Simulation summary

At the rVV10 level, Ag₂HfBr₆ (#162) shows a ΔH_f of -1.16 eV/atom.
According to optB88-vdW, HfCu3 (Pm-3m) has a ΔH_f of 0.09 eV/atom.
According to hybrid DFT (HSE06), Zr₂Mo₃Ir (#166) has a ΔH_f of -0.33 eV/atom.
According to DFT (LDA), SrCu2SiAs (I4mm) has a ΔH_f of -0.52 eV/atom.
At the DFT-PBEsol level, MgZn₂Sn₃O₆ (#42) shows a ΔH_f of -1.51 eV/atom.
According to DFT (r2SCAN), RbCdAlBr₆ (#149) has a ΔH_f of -1.47 eV/atom.
According to AM05, BaHfSe₃ (#2) (remark: doubtful: it includes the strain energy of another functional's geometry) has a ΔH_f of -1.62 eV/atom.
According to SevenNet-l3i5 (machine-learned potential), Ga₃Al₂N₂Sb₃ (#160) has a ΔH_f of 0.10 eV/atom.
According to WC, NaIrS₂ (#166) has a ΔH_f of -0.74 eV/atom.
Measurements on Mg2Y (P63/mmc) find a formation enthalpy of -42.61 kJ/mol, or -0.1472 eV/atom (calorimetry). At the optB88-vdW level, Mg₂Y (#139) shows a ΔH_f of -0.06 eV/atom.
At the DFT-PBEsol level, BaBi2Al2O7 (R32) shows a ΔH_f of -2.26 eV/atom.
According to DFT-PBEsol, Y₃LuGa₃B (#8) has a ΔH_f of -0.48 eV/atom.
According to hybrid DFT (HSE06), LaInSe2 (R3m) has a ΔH_f of -1.49 eV/atom.
According to DFT-PBEsol, Ta3NbMo2C6 (P3m1) has a ΔH_f of -0.42 eV/atom.
According to hybrid DFT (HSE06), LaCo₂SiGe (#107) has a ΔH_f of -0.50 eV/atom.
According to DFT (LDA), GaAl₃As₂BiSb (#8) has a ΔH_f of -0.23 eV/atom.
At the WC level, Sr₂CaInC (#123) shows a ΔH_f of 0.02 eV/atom.
At the DFT (r2SCAN) level, Ni₂PtTe₆ (#148) shows a ΔH_f of -0.30 eV/atom.
According to SCAN, GaVO₄ (#82) (remark: doubtful: it includes the strain energy of another functional's geometry) has a ΔH_f of -2.32 eV/atom.
At the MACE-MPA-0+D3(BJ) (machine-learned potential) level, BeZn₃Se₄ (#115) shows a ΔH_f of -0.69 eV/atom.
According to hybrid DFT (HSE06), In2PbBr6 (R3) (remark: doubtful: it includes the strain energy of another functional's geometry) has a ΔH_f of -0.96 eV/atom.
According to DFT (r2SCAN), KTlTeSe₄ (#8) has a ΔH_f of -0.48 eV/atom.
According to PET-MAD-S 1.6 (machine-learned potential), MoV₂C₂ (#166) has a ΔH_f of -0.38 eV/atom.
At the PET-MAD-S 1.6 (machine-learned potential) level, Zr₄C₂AsSe (#187) shows a ΔH_f of -1.32 eV/atom.
At the DFT-PBEsol level, Zr₄InSnN₂ (#187) shows a ΔH_f of -1.25 eV/atom.
At the rMS-RPBEl level, Ca₄SbCl₅ (#71) shows a ΔH_f of -1.97 eV/atom.
At the DFT-PBEsol level, orthorhombic MgGeN₂ (#33) shows a ΔH_f of -0.67 eV/atom.
According to WC, ScZr₄TaSi₄ (#83) (remark: doubtful: it includes the strain energy of another functional's geometry) has a ΔH_f of -0.88 eV/atom.
At the DFT (LDA) level, double perovskite Sr₂AlTaO₆ shows a ΔH_f of -3.52 eV/atom.
According to optB88-vdW, VNb₅N₃ (#8) (remark: doubtful: it includes the strain energy of another functional's geometry) has a ΔH_f of -1.07 eV/atom.
At the DFT-PBEsol level, SrYAl₃Ga (#160) shows a ΔH_f of -0.41 eV/atom.
At the DFT (LDA) level, TaIrCoNi (I-4m2) (remark: doubtful: it includes the strain energy of another functional's geometry) shows a ΔH_f of -0.34 eV/atom.